{"compound": "MgTa2N4", "space_group": "Cmcm", "system": "neutral Ta-site vacancy (V_Ta), 42-atom cell", "method": "hybrid DFT (HSE06)", "computed maximum gap around the Fermi energy [eV]": 0.390, "computed energy of the lowest unoccupied state relative to the highest occupied state [eV]": 0.000, "maximum local spin moment [μ_B]": 1.370}
{"compound": "K2PtI6", "space_group": "P4/mnc", "method": "hybrid DFT (HSE06)", "computed maximum gap around the Fermi energy [eV]": 1.512, "computed energy of the lowest unoccupied state relative to the highest occupied state [eV]": 1.512, "experimental value": "band gap 1.36 eV (powder)"}
{"compound": "PtSSe", "system": "2D slab", "method": "hybrid DFT (HSE06)", "computed maximum gap around the Fermi energy [eV]": 2.135, "computed energy of the lowest unoccupied state relative to the highest occupied state [eV]": 2.135}
{"compound": "fergusonite LaNbO4", "space_group": "C2/c", "system": "Pb incorporated on the Nb sublattice (Pb_Nb), 1 in 4", "method": "mTASK", "computed maximum gap around the Fermi energy [eV]": 3.285, "computed energy of the lowest unoccupied state relative to the highest occupied state [eV]": 0.000, "experimental value": "undoped LaNbO4 (monoclinic fergusonite, C2/c): band gap 4.35 eV (powder, UV-vis diffuse reflectance)"}
{"compound": "HfMoO4", "space_group": "I4_1/amd", "system": "neutral Mo antisite on the Hf site (Mo_Hf), 24-atom cell", "method": "hybrid DFT (HSE06)", "computed maximum gap around the Fermi energy [eV]": 2.746, "computed energy of the lowest unoccupied state relative to the highest occupied state [eV]": 2.746, "net μ_spin per cell [μ_B]": 10, "maximum local spin moment [μ_B]": 1.467}
{"compound": "Ga4PAs3", "space_group": "Amm2", "system": "neutral P-on-Ga antisite (next to 2 As and 2 P), 32-atom cell", "method": "HSE03", "computed maximum gap around the Fermi energy [eV]": 0.356, "computed energy of the lowest unoccupied state relative to the highest occupied state [eV]": 0.356, "experimental value": "Ga4PAs3 (alloy, F-43m): band gap 1.72 eV (film, photoluminescence)"}
{"compound": "Ag3P11", "space_group": "Cm", "system": "Au incorporated on the Ag sublattice (Au_Ag) (site 3 of 3), 1 in 6", "method": "hybrid DFT (HSE06)", "computed maximum gap around the Fermi energy [eV]": 1.374, "computed energy of the lowest unoccupied state relative to the highest occupied state [eV]": 1.374}
{"compound": "BiSO", "space_group": "I4/mmm", "method": "hybrid DFT (HSE06)", "computed maximum gap around the Fermi energy [eV]": 1.102, "computed energy of the lowest unoccupied state relative to the highest occupied state [eV]": 1.102}